## orthorhombic GaInLu2N4 in #38
LDA results
theoretical minimum direct energy gap: 1.562 eV

## chalcopyrite CuBSe2
WC results
theoretical minimum direct energy gap: 1.367 eV

## SiS2 in Ibam, at 6 GPa
DD-RSH-CAM results
theoretical minimum direct energy gap: 4.489 eV

## monoclinic Na2CaSiSTe3 in #8, fixed CaAg2SiSTe3 cell
GW (G0W0 from r2SCAN) results
theoretical minimum direct energy gap: 3.345 eV

## orthorhombic Ga3NP2 in #44, under biaxial strain of +1.6% in the (001) plane
B1WC results
theoretical minimum direct energy gap: 1.217 eV

## trigonal Rb3ClBr2 in #164, under 0.5 GPa pressure
HSE06 results
theoretical minimum direct energy gap: 5.657 eV

## In2Te5 in I4/m
LDA results
theoretical minimum direct energy gap: 0.820 eV

## half-Heusler PtTiGe in #216, uniaxial [001] strain of +2%, laterally clamped
DSH results
theoretical minimum direct energy gap: 2.356 eV

## trigonal V2SnBaO8 in #164
HSE06 results
theoretical minimum direct energy gap: 5.097 eV

## cubic SnTiBa2O6 in #225, under 3 GPa pressure
HSE06 results
theoretical minimum direct energy gap: 4.788 eV

## trigonal Zn3HgSSe3 in #156
vdW-DF2 results
theoretical minimum direct energy gap: 0.178 eV

## KAuF6 in R-3, on the lattice of RbAuF6
vdW-DF-C09 results
theoretical minimum direct energy gap: 1.842 eV

## triclinic AlGaHgS3Se in #1
HSE06 results
theoretical minimum direct energy gap: 2.580 eV

## tetragonal ordered Sn0.125Si0.875 in #115, under biaxial strain of +1% in the (001) plane
GFN1-xTB (tight binding) results
theoretical minimum direct energy gap: 0.392 eV

## tetragonal Li2NaKSe2 in #99, fixed KNaLi2S2 cell
r2SCAN+D3(BJ) results
theoretical minimum direct energy gap: 3.176 eV

## orthorhombic AgYSe2 in #25
PBE0 results
remark: doubtful: the step to a band edge, which was taken from another method's bands, may not hold here
theoretical minimum direct energy gap: 2.415 eV

## BaHfN2 in P4/nmm
HSE06 results
theoretical minimum direct energy gap: 2.312 eV
measured: smallest direct gap 2.18 eV (298 K, diffuse reflectance)

## monoclinic TlNaK2I4 in #10
sX-LDA results
theoretical minimum direct energy gap: 3.752 eV

## α-silver gallium oxide
HSE06 results
theoretical minimum direct energy gap: 3.448 eV
measured: AgGaO2 (β, cristobalite structure, Pna21): band gap 2.18 eV

## tetragonal bismuth oxyselenide in #139, uniaxial [001] strain of +1.5%, laterally clamped
WC results
theoretical minimum direct energy gap: 1.401 eV

## rhombohedral ordered In0.875Al0.125P in #160, fixed In7AlAs8 cell
PBE0-1/3 results
theoretical minimum direct energy gap: 2.024 eV

## rhombohedral Ga2In2Se3Te in #160
LDA results
theoretical minimum direct energy gap: 0.304 eV

## CsRbLi4Br6 in C2/m
r2SCAN results
theoretical minimum direct energy gap: 4.983 eV

## cubic indium nitride, [110] axis strained uniaxially by -1%
HSEsol results
theoretical minimum direct energy gap: 0.388 eV
measured: unstrained InN (zincblende, F-43m): band gap 0.61 eV (direct)

## trigonal Sn3Cd3Se5Te in #156
evGW0@r2SCAN results
theoretical minimum direct energy gap: 1.532 eV

## CsAgMgTe2 in I-4m2, +3% uniaxial strain along [100]
B3LYP results
theoretical minimum direct energy gap: 2.815 eV

## tetragonal ordered Mg0.5Cd0.5S in #123
LAK results
theoretical minimum direct energy gap: 2.361 eV

## monoclinic PbBrI in #11, under biaxial strain of -1% in the (100) plane
r2SCAN+rVV10 results
theoretical minimum direct energy gap: 2.813 eV

## BaCaS2 in P63/mmc
DD-RSH-CAM results
theoretical minimum direct energy gap: 4.258 eV

## monoclinic Mg2Ge2P3Sb in #5
HSE06 results
theoretical minimum direct energy gap: 1.639 eV

## monoclinic Cd2MgCl6 in #12
PBEsol+D3(BJ) results
theoretical minimum direct energy gap: 3.808 eV

## tetragonal InLaOSe2 in #129
DSH results
theoretical minimum direct energy gap: 1.851 eV